[r2SCAN+rVV10] CsRbK₄P₂ [R-3m]: volume per atom = 32 Å3/atom
[DFT (PBE)] Bi2O3 [C2/c]: volume per atom = 17 Å3/atom; vs expt.: Bi2O3 (P-421c): volume 16.91 Å³/atom (diffraction)
[r2SCAN meta-GGA] Co₂NbSi [I4/mmm], no spin: volume per atom = 12 Å3/atom
[r2SCAN meta-GGA] Ruddlesden–Popper KEuTiO₄ [P4/nmm]: volume per atom = 14 Å3/atom